DFT results

[MACE-MPA-0 (machine-learned potential)] Ni3Al5 (C2/m): G_VRH = 57.21 GPa, Young's modulus (Voigt–Reuss–Hill average) = 149.8 GPa, ν_VRH = 0.309
[PET-MAD-S 1.6 (machine-learned potential)] Ir₄Pd₂ZnCuB₄ (P1): G_VRH = 74.39 GPa, Young's modulus (Voigt–Reuss–Hill average) = 200.4 GPa, frequency of the highest optical mode at Γ in the computed cell = 792.8 cm⁻¹, mixing energy relative to Ir₂PdCuB₂ and Ir₂PdZnB₂ in the Cc structure = -4.034 meV per atom
[PET-MAD-S 1.6 (machine-learned potential)] Cd10SeSTe8 (Cm): G_VRH = 12.67 GPa, Young's modulus (Voigt–Reuss–Hill average) = 34.39 GPa, frequency of the highest optical mode at Γ in the computed cell = 252.6 cm⁻¹, mixing energy relative to Cd₅SeTe₄ and Cd₅STe₄ in the R3m structure = -0.467 meV per atom, ν_VRH = 0.357, longitudinal acoustic velocity (polycrystalline average) = 3.190 km s⁻¹
[DFT-PBEsol] Pb2SeS (P4/mmm): G_VRH = 30.64 GPa, Young's modulus (Voigt–Reuss–Hill average) = 77.86 GPa, mixing energy relative to PbS and PbSe in the Fm3̄m structure = 13.17 meV per atom, ν_VRH = 0.271, longitudinal acoustic velocity (polycrystalline average) = 3.478 km s⁻¹, transverse acoustic velocity v_T in polycrystalline form = 1.951 km s⁻¹
[MACE-MPA-0 (machine-learned potential)] In3GaPSb3 (Cm): G_VRH = 19.39 GPa, Young's modulus (Voigt–Reuss–Hill average) = 50.75 GPa, frequency of the highest optical mode at Γ in the computed cell = 290.1 cm⁻¹, mixing energy relative to In₄PSb₃ and Ga₄PSb₃ in the Cm structure = 25.60 meV per atom
[DFT-PBEsol] Rb₂Sn₄Cl₅Br₅ (Cm): G_VRH = 10.47 GPa, Young's modulus (Voigt–Reuss–Hill average) = 26.35 GPa, frequency of the highest optical mode at Γ in the computed cell = 220.4 cm⁻¹, ν_VRH = 0.258, longitudinal acoustic velocity (polycrystalline average) = 2.718 km s⁻¹, transverse acoustic velocity v_T in polycrystalline form = 1.553 km s⁻¹
[rigid-ion Morse (force field)] alpha-Al₂O₃ (R3̄c): G_VRH = 134.8 GPa, Young's modulus (Voigt–Reuss–Hill average) = 347.6 GPa, c11 = 488.3 GPa, c12 = 197.1 GPa, c13 = 150.2 GPa, c33 = 501.9 GPa; vs lab value: shear modulus = 145 GPa (ceramic, 99% alumina, sintered, not fully dense, sonic method), Young's modulus = 386 GPa (ceramic, sintered), C11 = 497.35 GPa (trigonal, single crystal, 300 K), C12 = 163.97 GPa (trigonal, single crystal, 300 K), C13 = 112.2 GPa (trigonal, single crystal, 300 K), C33 = 501 GPa (trigonal)
[MACE-MPA-0 (machine-learned potential)] ZrTaIr₂Si₂ (Pmn2₁): G_VRH = 112.5 GPa, Young's modulus (Voigt–Reuss–Hill average) = 291.6 GPa, ν_VRH = 0.295, longitudinal acoustic velocity (polycrystalline average) = 5.526 km s⁻¹, transverse acoustic velocity v_T in polycrystalline form = 2.977 km s⁻¹, Debye temperature derived from elastic moduli = 396.5 K
[DFT-PBE] cubic BaZrO3 (Pm-3m): G_VRH = 92.72 GPa, Young's modulus (Voigt–Reuss–Hill average) = 230.6 GPa, c11 = 290.2 GPa, c12 = 79.45 GPa, c44 = 85.13 GPa, ν_VRH = 0.243; vs lab value: shear modulus = 103 GPa (cubic perovskite), Young's modulus = 240.5 GPa (polycrystal, 96% dense, 298 K), Poisson's ratio = 0.31
[DFT-PBE] BaSrHfTiO₆ (Pmm2): G_VRH = 82.15 GPa, Young's modulus (Voigt–Reuss–Hill average) = 204.8 GPa, frequency of the highest optical mode at Γ in the computed cell = 758.7 cm⁻¹, ν_VRH = 0.246, longitudinal acoustic velocity (polycrystalline average) = 6.077 km s⁻¹, transverse acoustic velocity v_T in polycrystalline form = 3.526 km s⁻¹
[SevenNet-l3i5 (machine-learned potential)] ordered CdTe₀.₅Se₀.₅ (P4̄m2): G_VRH = 12.38 GPa, Young's modulus (Voigt–Reuss–Hill average) = 33.42 GPa, mixing energy relative to CdTe and CdSe in the F4̄3m structure = 13.94 meV per atom, ν_VRH = 0.350, longitudinal acoustic velocity (polycrystalline average) = 3.144 km s⁻¹, transverse acoustic velocity v_T in polycrystalline form = 1.512 km s⁻¹
[DFT (LDA)] ordered Sn₀.₅Ge₀.₂₅Si₀.₂₅ (P3m1): G_VRH = 27.76 GPa, Young's modulus (Voigt–Reuss–Hill average) = 71.76 GPa, c11 = 91.76 GPa, c12 = 43.62 GPa, c13 = 31.52 GPa
[GFN1-xTB (tight binding)] Si5Ge3 (P-43m): G_VRH = 41.25 GPa, Young's modulus (Voigt–Reuss–Hill average) = 105.4 GPa, mixing enthalpy (reference states: Ge and Si, both in space group Fd3̄m) = -67.55 meV per atom, ν_VRH = 0.278, Vickers hardness H_V from an empirical formula = 6.229 GPa, longitudinal acoustic velocity (polycrystalline average) = 6.416 km s⁻¹
[MACE-MPA-0 (machine-learned potential)] Y₂HfSiO₇ (Cm): G_VRH = 36.30 GPa, Young's modulus (Voigt–Reuss–Hill average) = 97.72 GPa, ν_VRH = 0.346, longitudinal acoustic velocity (polycrystalline average) = 5.542 km s⁻¹, transverse acoustic velocity v_T in polycrystalline form = 2.688 km s⁻¹, Debye temperature derived from elastic moduli = 365.3 K
[rigid-ion Morse (force field)] Sn₂GeSiO₈ (P1̄): G_VRH = 131.7 GPa, Young's modulus (Voigt–Reuss–Hill average) = 335.3 GPa, frequency of the highest optical mode at Γ in the computed cell = 929.1 cm⁻¹, mixing energy relative to Ge₃SiO₈ and Sn₃SiO₈ in the C2/m structure = 8.483 meV per atom
[DFT-PBEsol] chalcopyrite GaP₀.₅As₀.₅: G_VRH = 48.06 GPa, Young's modulus (Voigt–Reuss–Hill average) = 119.3 GPa, c11 = 121.8 GPa, c12 = 54.35 GPa, c13 = 54.59 GPa, c33 = 121.6 GPa
[DFT-PBE] CuAu-ordered Ga2SbAs (P-4m2): G_VRH = 32.46 GPa, Young's modulus (Voigt–Reuss–Hill average) = 80.42 GPa, mixing energy relative to GaSb and GaAs in the F4̄3m structure = 30.54 meV per atom, ν_VRH = 0.239, longitudinal acoustic velocity (polycrystalline average) = 4.264 km s⁻¹, transverse acoustic velocity v_T in polycrystalline form = 2.498 km s⁻¹
[DFT-PBEsol] Zn₂SnGeO₆ (C2/m): G_VRH = 69.72 GPa, Young's modulus (Voigt–Reuss–Hill average) = 176.8 GPa, frequency of the highest optical mode at Γ in the computed cell = 727.1 cm⁻¹, mixing energy relative to ZnSnO₃ and ZnGeO₃ in the C2/m structure = 7.057 meV per atom, ν_VRH = 0.268, longitudinal acoustic velocity (polycrystalline average) = 6.030 km s⁻¹
[rigid-ion Morse (force field)] ordered Sn₀.₅Si₀.₅O₂ (Pnc2) (remark: doubtful: it relaxed to a cell whose proportions differ from the given one's by over 8%): G_VRH = 106.7 GPa, Young's modulus (Voigt–Reuss–Hill average) = 266.2 GPa, frequency of the highest optical mode at Γ in the computed cell = 956.6 cm⁻¹, ν_VRH = 0.247, longitudinal acoustic velocity (polycrystalline average) = 7.572 km s⁻¹, transverse acoustic velocity v_T in polycrystalline form = 4.387 km s⁻¹
[PET-MAD-S 1.6+D3(BJ) (machine-learned potential)] Bi₄Sb₂Te₉ (Cm): G_VRH = 15.77 GPa, Young's modulus (Voigt–Reuss–Hill average) = 39.88 GPa
[PET-OMat-S (machine-learned potential)] Co₂Cu₂Al (I4/mmm): G_VRH = 54.62 GPa, Young's modulus (Voigt–Reuss–Hill average) = 147.0 GPa, c11 = 194.9 GPa, c12 = 139.1 GPa, c13 = 151.9 GPa, c33 = 160.8 GPa
[PET-MAD-S 1.6 (machine-learned potential)] YScCu₂ (P4/mmm): G_VRH = 37.65 GPa, Young's modulus (Voigt–Reuss–Hill average) = 96.97 GPa, mixing energy relative to YCu and ScCu in the Pm3̄m structure = 26.52 meV per atom
[DFT-PBEsol] KYCdN₂ (P4̄m2): G_VRH = 19.80 GPa, Young's modulus (Voigt–Reuss–Hill average) = 51.59 GPa, c11 = 104.1 GPa, c12 = 61.19 GPa, c13 = 9.47 GPa, c33 = 60.49 GPa
[Stillinger-Weber (force field)] Zn₃CdHg₂S₆ (P1): G_VRH = 25.13 GPa, Young's modulus (Voigt–Reuss–Hill average) = 67.38 GPa, frequency of the highest optical mode at Γ in the computed cell = 449.6 cm⁻¹, mixing energy relative to ZnHgS₂ and ZnCdS₂ in the Cm structure = -0.041 meV per atom, ν_VRH = 0.341, longitudinal acoustic velocity (polycrystalline average) = 4.309 km s⁻¹
[MACE-MPA-0 (machine-learned potential)] LaYTaNbO₈ (C2): G_VRH = 55.10 GPa, Young's modulus (Voigt–Reuss–Hill average) = 144.6 GPa, frequency of the highest optical mode at Γ in the computed cell = 768.3 cm⁻¹, mixing energy relative to LaYNb₂O₈ and LaYTa₂O₈ in the C2 structure = 0.322 meV per atom
[MACE-MPA-0 (machine-learned potential)] Sc₂InN₃ (I4/mmm): G_VRH = 120.9 GPa, Young's modulus (Voigt–Reuss–Hill average) = 295.1 GPa, c11 = 358.1 GPa, c12 = 62.33 GPa, c13 = 108.4 GPa, c33 = 309.2 GPa
[PET-OMat-S (machine-learned potential)] rock-salt PbS: G_VRH = 26.40 GPa, Young's modulus (Voigt–Reuss–Hill average) = 67.14 GPa, c11 = 120.8 GPa, c12 = 13.08 GPa, c44 = 15.66 GPa, ν_VRH = 0.272; vs lab value: shear modulus = 31.9 GPa (galena, 298 K, isotropic average), Young's modulus = 70.4 GPa (ultrasonic pulse echo), C11 = 127 GPa (rock salt, 300 K), C12 = 29.8 GPa (300 K), C44 = 24.8 GPa (galena, single crystal, 298 K), Poisson's ratio = 0.276 (isotropic average of measured elastic constants)
[PET-OMAD-S (machine-learned potential)] MgCd2Hg3S6 (Cm): G_VRH = 15.73 GPa, Young's modulus (Voigt–Reuss–Hill average) = 43.31 GPa, frequency of the highest optical mode at Γ in the computed cell = 331.8 cm⁻¹, mixing energy relative to CdHgS₂ and MgHgS₂ in the R3m structure = -0.128 meV per atom, ν_VRH = 0.376, longitudinal acoustic velocity (polycrystalline average) = 3.678 km s⁻¹
[PET-MAD-S 1.6+D3(BJ) (machine-learned potential)] MoPBr (P6₃mc): G_VRH = 32.68 GPa, Young's modulus (Voigt–Reuss–Hill average) = 81.56 GPa, c11 = 167.8 GPa, c12 = 33.01 GPa, c13 = 16.10 GPa, c33 = 68.58 GPa
[PET-OMat-S (machine-learned potential)] ordered Al₀.₂₅In₀.₇₅N (P4̄3m): G_VRH = 69.95 GPa, Young's modulus (Voigt–Reuss–Hill average) = 178.9 GPa, mixing energy relative to InN and AlN in the F4̄3m structure = 37.27 meV per atom, ν_VRH = 0.279, Vickers hardness H_V from an empirical formula = 10.56 GPa, longitudinal acoustic velocity (polycrystalline average) = 6.111 km s⁻¹
[DFT-PBEsol] sinoite (Si₂N₂O): G_VRH = 92.72 GPa, Young's modulus (Voigt–Reuss–Hill average) = 223.0 GPa, ν_VRH = 0.202, longitudinal acoustic velocity (polycrystalline average) = 9.457 km s⁻¹, transverse acoustic velocity v_T in polycrystalline form = 5.777 km s⁻¹, Debye temperature derived from elastic moduli = 830.1 K; vs lab value: shear modulus = 92 GPa (ceramic, hot-pressed), Young's modulus = 220 GPa (ceramic, hot-pressed), Poisson's ratio = 0.2 (ceramic, hot-pressed)
[PET-OMAD-S (machine-learned potential)] TaNb2CN2 (Pm): G_VRH = 153.3 GPa, Young's modulus (Voigt–Reuss–Hill average) = 388.6 GPa, frequency of the highest optical mode at Γ in the computed cell = 745.4 cm⁻¹, mixing energy relative to Ta₃CN₂ and Nb₃CN₂ in the Amm2 structure = -8.866 meV per atom